formula & symmetry & system & functional & remark & result & observed \\
\hline
CuIrWMo & F222, orthorhombic & - & r2SCAN+SOC & - & volume 14.3 Å³/atom & - \\
CrMgCa$_{2}$O$_{6}$ & I4/m, tetragonal & - & GGA-PBEsol & doubtful & hole mass (harmonic mean over directions) 2.317 m_e & - \\
SrCuAgGeS3Se & P1 & - & GGA-PBEsol & - & lattice constant a 6.045 Å; lattice constant b 6.067 Å; lattice constant c 6.072 Å; density 4.965 g/cm³; mean distance to the nearest neighbour 2.385 Å & - \\
Ni$_{2}$Co$_{2}$RhNb & Imm2, orthorhombic & - & r2SCAN+rVV10 & - & density of states within about 0.4 eV of the Fermi level 0.936 states/eV per atom; spin polarisation near the Fermi level -50.44 %; largest spin moment on one atom 1.754 μB; energy of mixing from NbRhNi4 and NbRhCo4 in the F-43m structure 24.93 meV/atom & - \\
Ta2NbGeSi5 & C2 & - & r2SCAN meta-GGA & - & electron-phonon coupling constant λ 0.416; electrons' mean free path at 300 K 7.321 nm & - \\
Pb$_{2}$Zn$_{2}$AsP$_{2}$Sb & C2, monoclinic & - & PET-MAD-S 1.6 (machine-learned potential) & - & shear modulus (Hill average) 25.09 GPa; Young's modulus (Hill average) 65.30 GPa; Poisson's ratio (Hill average) 0.301; longitudinal speed of sound in a polycrystal 3.749 km/s; transverse speed of sound in a polycrystal 1.999 km/s; elastic Debye temperature 222.8 K & - \\
Al$_{3}$InAs$_{4}$ & Pmm2, orthorhombic & - & HSE06 hybrid DFT & - & theoretical smallest direct gap 2.023 eV & - \\
InAl4N2P3 & R3m & - & r2SCAN+rVV10 & - & volume 17.1 Å³/atom & - \\
PbZnP$_{2}$ & I$\bar{4}$2d, tetragonal & - & WC & - & lowest optical phonon at the zone centre (negative if imaginary) 53.61 cm⁻¹ & - \\
SnCoMn$_{2}$ & F$\bar{4}$3m, cubic & under biaxial strain of +2% in the (111) plane, other dimensions fixed & optB88-vdW & doubtful: the run may have ended in a false, metastable or unconverged electronic or spin state & spin polarisation near the Fermi level -59.78 %; largest spin moment on one atom 3.438 μB & - \\
PdPtNi$_{2}$V$_{2}$ & Pmm2, orthorhombic & -0.5% biaxial strain parallel to (100) & r2SCAN meta-GGA & - & lattice constant a 2.678 Å; lattice constant b 3.569 Å; lattice constant c 7.960 Å; density 11.36 g/cm³; mean distance to the nearest neighbour 2.560 Å; shortest distance from Pd to its first shell of neighbours 2.591 Å & - \\
Al$_{2}$LiTi$_{3}$ & Cmmm, orthorhombic & - & HSE06 hybrid DFT & without LO-TO splitting & highest zone-center phonon frequency 430 cm-1 & - \\
zincblende GaSb & F$\bar{4}$3m, cubic & -3% biaxial strain parallel to (110) & DFT-LDA & doubtful: the gap is so narrow that the bands may be crossed or inverted & theoretical smallest direct gap 0.233 eV & unstrained GaSb (F-43m): band gap = 0.67 eV (direct) \\
YZnMg & P$\bar{6}$2m, hexagonal & - & revTPSS & - & density of states within about 0.2 eV of the Fermi level 1.012 states/eV per atom & - \\
InP & I4/m, tetragonal & - & TM & doubtful: it includes the strain energy of another functional's geometry & formation energy 0.19 eV/atom & InP (F-43m): formation enthalpy = -88.7 kJ/mol (298 K) \\
La$_{2}$O$_{2}$Te & I4/mmm, tetragonal & - & r2SCAN meta-GGA & - & volume 22.4 Å³/atom & volume = 22.26 Å³/atom (diffraction) \\